r2SCAN meta-GGA gives cubic gallium arsenide a theoretical E_gap of 0.94 eV. When it is measured, the band gap is 1.42 eV (sphalerite, 298 K). r2SCAN meta-GGA gives HfIn2Ga (I-4m2) (on the lattice of HfIn2Al) (remark: without LO-TO splitting) an ω_max(Γ) of 175 cm^-1. DFT (PBEsol) predicts that orthorhombic HfSrSi2O7 (Cmcm) (remark: without LO-TO splitting) has an ω_max(Γ) of 1200 cm^-1. PET-OMat-S+D3(BJ) (machine-learned potential) predicts that RhInBr6 (C2) has a modulus of rigidity (Hill average) of 8.66 GPa, a polycrystalline Young's modulus (Hill) of 22.09 GPa and a Poisson's ratio ν_H in the Hill approximation of 0.276. HSE06 hybrid DFT gives tetragonal PdMoHf4 (P4/mmm) (on the lattice of Ti4MoPd) a theoretical E_gap of 0.00 eV. PET-OMAD-S (machine-learned potential) predicts that tetragonal AlTlZnS4 (I-4) has an elastic constant C44 of 27.14 GPa, a Poisson's ratio ν_H in the Hill approximation of 0.263, a longitudinal acoustic velocity (polycrystalline average) of 3.860 km s⁻¹, a v_t (polycrystal) of 2.188 km s⁻¹ and a Debye temperature derived from elastic moduli of 258.2 K. r2SCAN meta-GGA predicts that monoclinic Ir3Na3SeS5 (Cm) (remark: doubtful) has a hole effective mass (harmonic mean over directions) of 0.948 m_0. DFT (PBEsol) predicts that Ga3Sb2 (P-3m1) has an e-ph resistivity at 300 K (I ∥ ab) of 30.05 micro-ohm cm, a ρ_c (phonon-limited, 300 K) of 29.46 micro-ohm cm, an electron-phonon coupling constant λ of 0.696 and an electron MFP at 300 K of 6.175 nm. HSE06 hybrid DFT gives monoclinic Al4AsSbBi2 (P2/m) (at 2 GPa) an electronic DOS in a window of about ±0.2 eV centered on the Fermi energy of 0.365 states/eV per atom. SevenNet-l3i5+D3(BJ) (machine-learned potential) predicts that Cu2TlBSe4 (I-4) (remark: without LO-TO splitting) has an ω_max(Γ) of 512 cm^-1. vdW-DF2 gives MgO (Fm-3m) an average volume per atom of 10.1 Å³/atom. As measured, it has a volume of 9.34 Å³/atom (diffraction). r2SCAN+D4 predicts that tetragonal Cd4SSe2Te (P-4m2) has an average volume per atom of 29.1 Å³/atom.